{"formula": "Si₂N₂O", "sg": "Cmc2₁", "xc": "r²SCAN", "theoretical density [g/cc]": 2.802, "mean nearest-neighbour (NN) spacing [angstrom]": 1.663, "length of lattice vector a [angstrom]": 8.888, "lattice parameter b [angstrom]": 5.502, "unit-cell edge length c [angstrom]": 4.856, "mean bond length at the Si site for 4-fold coordination [angstrom]": 1.699, "experiment": "density 2.81 g/cm³ (orthorhombic, theoretical density), a = 8.891, b = 5.478, c = 4.83 Å (diffraction, on the paper's own axes)"}
{"formula": "cubic CsSnCl₃", "sg": "Pm3̄m", "xc": "HSE06", "calculated bandgap energy [eV]": 1.5, "experiment": "band gap 2.83 eV (cubic perovskite, powder, 300 K, UV-visible diffuse reflectance)"}
{"formula": "Hf₃ZrSe₈", "sg": "P3̄m1", "case": "atomically thin sheet, 2-layer", "xc": "PBE+D3(BJ)", "energy of cleavage [J/m²]": 0.4}
{"formula": "NiSb2Te4", "sg": "R-3m", "case": "sheet, 2 layers", "xc": "vdW-DF-C09", "energy of cleavage [J/m²]": 0.6}
{"formula": "BaCaCu₄O₄", "sg": "I4̄m2", "xc": "PBE+U", "remark": "doubtful: it includes the strain energy of another functional's geometry", "mixing energy relative to CaCu₂O₂ and BaCu₂O₂ in the I41/amd structure [meV per atom]": 28.47}
{"formula": "SrCdGeTe₄(100)", "sg": "P4̄2m", "case": "thickness t = 4.2 Å", "xc": "GGA-PBE", "CBM depth below vacuum [eV]": 4.0}
{"formula": "TiRuSi", "sg": "Pnma", "case": "Al_Si center, dopant: Al, 25%", "xc": "GGA-PBEsol", "remark": "doubtful: the average over energy may be far from the value at the Fermi level itself, and can even change the other way", "density of states within about 0.4 eV of the Fermi energy [states/eV per atom]": 0.594}
{"formula": "NaTiO2", "sg": "R3m", "case": "Co substituting for Ti, 1 in 7", "xc": "r2SCAN+rVV10", "density of states within about 0.4 eV of the Fermi energy [states/eV per atom]": 0.205, "near-EF spin polarization [%]": 80.00, "net spin magnetisation per cell [μB]": 6, "maximum site-projected spin moment [μB]": 2.014}